Calculated properties

Compound, Symmetry, System, Functional, Remark, Result, expt.
In2Al3P5, I-4m2, -, PBEsol, -, directional harmonic mean hole mass ⟨1/mh*⟩⁻¹ 0.286 m0; isotropic shear modulus μ (Hill approximation) 39.34 GPa; VRH Young's modulus 101.1 GPa; elastic stiffness coefficient c11 139.9 GPa; elastic stiffness coefficient c12 36.08 GPa, -
AgY2ScC, P4/mmm, -, PBEsol, without LO-TO splitting, highest-frequency Γ mode without LO–TO splitting 444 1/cm, -
LaY2In, Pmm2, -, PBEsol, -, lattice parameter a 3.639 Å; unit-cell parameter b 4.689 Å; lattice parameter c 6.840 Å; ρ_calc 6.141 g cm⁻³; average nearest-neighbor distance 3.279 Å, -
Mg3Rh4Al, P4/mmm, -, PET-OMat-S (machine-learned potential), -, lowest q = 0 optical phonon frequency ν_opt (minus sign if imaginary) 83.66 1/cm, -
Ac4N2Te3, C2/m, -, HSE06, -, conduction-band effective mass 0.47 m0, -
Ti2Au, I4/mcm, -, LDA, doubtful: it includes the strain energy of another functional's geometry, formation energy -0.1 eV/atom, -
PS, C2/c, at 2 GPa, rVV10, -, volume 21 Å3/atom, PS (C2/c) at ambient pressure: volume = 23.57 Å³/atom (diffraction)
RbCsHgTe, F-43m, -, PBEsol, -, conduction-band effective mass 0.31 m0, -
Al5C3N, P6_3mc, -, PBEsol, -, formation energy -0.4 eV/atom, -
Mo2S2SeTe, P3m1, -, r²SCAN+rVV10, without LO-TO splitting, highest-frequency Γ mode without LO–TO splitting 386 1/cm, -
Sc2ZnSnO6, R3, -1% uniaxial strain along [0001], r2SCAN, -, mean ε_trans 0.243 %, -
MgZnSi, F-43m, -, r2SCAN, doubtful, excess enthalpy over a mechanical mixture of Fm-3m Mg2Si and Fm-3m Zn2Si -9.778 meV/atom, -
MgCa4O5, I4/m, -, N12, -, volume 13 Å3/atom, -
Fe3PtN, Pm-3m, -, r2SCAN, -, density of states N(E) averaged over approximately EF ± 0.2 eV 0.648 states/eV per atom; spin polarisation in the vicinity of the Fermi level -72.01 %; highest spin magnetic moment among all atomic sites 2.768 μB, -
double perovskite Ba2InSbO6, -, -, LAK, -, volume 15 Å3/atom, -
zinc telluride, Pnma, -, PBEsol, doubtful: the cell may not be fully relaxed, highest zone-center phonon frequency of the computed cell 210.8 1/cm, -
MnNi2Al3, P4/mmm, -, HSE06, -, theoretical E_gap 0.0 eV, -
ScZrSnC, P-6m2, -, PBEsol, -, volume 18 Å3/atom, -
beryllium selenide, P4_2/mnm, -, LDA, -, static dielectric constant ε0 7, -
PdPtSn2S8, P-1, -, rVV10, -, theoretical E_gap 0.4 eV, -
L12 ZrIr3, Pm-3m, -, MACE-MPA-0 (machine-learned potential), without LO-TO splitting, highest-frequency Γ mode without LO–TO splitting 192 1/cm, -
ZrIrCu, Cmcm, at 20 GPa, r2SCAN, -, density of states N(E) averaged over approximately EF ± 0.2 eV 0.524 states/eV per atom, -
TiVW2, F-43m, -, RPA@r²SCAN, -, formation energy 0.0 eV/atom, -
Pb2Zn2SSe3, Pm, on the lattice of Pb2Cd2SSe3, LDA, doubtful: the gap is so narrow that the bands may be crossed or inverted, theoretical E_gap 0.1 eV, -